Crystal; Space group; System; Theory; Remark; Result; experiment
stishovite (SiO2); P42/mnm; (100) surface, 10.5 Å film; HSE06@PBE; -; theoretical minimum direct band gap 6.743 eV; bulk SiO2 (P42/mnm): optical gap = 8.75 eV (single crystal, 290 K, optical absorption threshold)
tetragonal WGeSi; P4/nmm; -; PBEsol; -; lowest Γ-point phonon frequency excluding acoustic modes (imaginary reported as negative) 125.4 cm-1; -
AlIn2GaO6; R3; -; PBE; -; effective mass of electrons 0.23 m0; -
orthorhombic Li2SiO3(110) slab; Cmc2_1; 13.7 Å thick; r2SCAN; -; theoretical minimum direct band gap 5.327 eV; -
trigonal CGeSi6; P3m1; In incorporated on the Ge sublattice, 1 out of 4; PBE; -; substitution energy E_sub 1.25 eV; -
rhombohedral VBr3; R-3; -; rev-vdW-DF2; -; net spin moment 0.50 μ_B/atom; -
2H-MoS2; -; neutral Mo-on-S antisite, 24 atoms per supercell; rev-vdW-DF2; doubtful; total magnetization of the cell 2.003 Bohr magnetons; -
trigonal ordered InP0.5Sb0.5; P3m1; -; PET-MAD-S 1.6 (machine-learned potential); -; B_0 52 GPa; -
triclinic ordered RbAuI1.5Cl1.5; P1; -; revTPSS; doubtful: it includes the strain energy of another functional's geometry; heat of formation -0.87 eV per atom; -
hexagonal AlNb; P-6m2; -; rSCAN; doubtful: it includes the strain energy of another functional's geometry; heat of formation -0.22 eV per atom; -
MoW2S3Se3; -; nanosheet; PBE; doubtful; electron affinity 3.70 eV; -
rutile VO2(100) slab; -; 4.5 Å thick; PBE; -; net spin moment 0.33 μ_B/atom; -
rhombohedral ordered AlP0.5As0.5(11-20) slab; R3m; 6.0 Å thick; HSEsol; -; theoretical minimum direct band gap 0.970 eV; -
B11 CuTi; -; -; LDA; -; "DOS near E_F (about ±0.2 eV) 0.618 states/eV per atom; ⟨v_F⟩ 3.680 10⁵ m/s"; -
trigonal ZrHf2Se6; P-3m1; P incorporated on the Se sublattice (site 1 of 3), 1 out of 24; HSE06; -; "theoretical maximum bandgap in the neighbourhood of the Fermi energy 0.245 eV; theoretical E_LUMO − E_HOMO 0.000 eV"; -
Ga3Al2NP4; R3m; -; PBEsol; -; theoretical energy band gap 0.00 eV; -
1T-HfS2; P-3m1; nanosheet, layer count 1; rVV10; -; effective mass of electrons 0.44 m0; -
trigonal Al3Ni2Co; P-3m1; neutral Ni-on-Al antisite (next to 2 Co and 6 Ni), 36 atoms per supercell, pure elements as reference; PET-OMat-S (machine-learned potential); -; ΔE_f 1.03 eV; -
monoclinic ordered Si0.75Ge0.25O2; C2; -; PBE; -; "mean clamped-ion dielectric constant 2.369; orientationally averaged refractive index in the long-wavelength limit 1.539"; -
K4PtNiH4; P4/mmm; neutral K vacancy (5-fold site), 30-atom cell; PBEsol; -; "total magnetization of the cell 0.997 Bohr magnetons; highest spin magnetic moment among all atomic sites 0.407 Bohr magnetons"; -
monoclinic ordered Ge2.5Si0.5N4; Pm; -; HSE06; -; "theoretical maximum bandgap in the neighbourhood of the Fermi energy 4.099 eV; theoretical E_LUMO − E_HOMO 4.099 eV"; -
Ca2N; -; film with its surfaces parallel to the (11-20) planes, thickness ≈ 9 Å, Ba substituted for the outermost Ca; PBEsol; -; DOS near E_F (about ±0.2 eV) 0.364 states/eV per atom; -
monoclinic ordered HfSnSe3.5S0.5; Cm; -; PBE+D3(BJ); -; "average distance between S and its 3 nearest neighbours 2.553 Å; average distance between Se and its 3 nearest neighbours 2.698 Å"; -
W3AlC2; P63/mmc; -; r2SCAN; doubtful: it includes the strain energy of another functional's geometry; heat of formation 0.12 eV per atom; -